DFT results

Au / EAM (force field) / shear modulus (Hill average): 30.07 GPa / Young's modulus (Hill average): 84.44 GPa / elastic constant C11: 168.8 GPa / elastic constant C12: 135.3 GPa / elastic constant C44: 44.50 GPa / Poisson's ratio (Hill average): 0.404 [observed: shear modulus = 27.6 GPa, Young's modulus = 78.5 GPa (fcc), C11 = 186 GPa (fcc, single crystal, 298 K), C12 = 157 GPa (fcc, single crystal, 298 K), C44 = 42 GPa (cubic, single crystal, 296.5 K), Poisson's ratio = 0.42]
MnCo2Pd5 [Pm] / MACE-MPA-0 (machine-learned potential) / lowest optical phonon at the zone centre (negative if imaginary): 65.57 cm⁻¹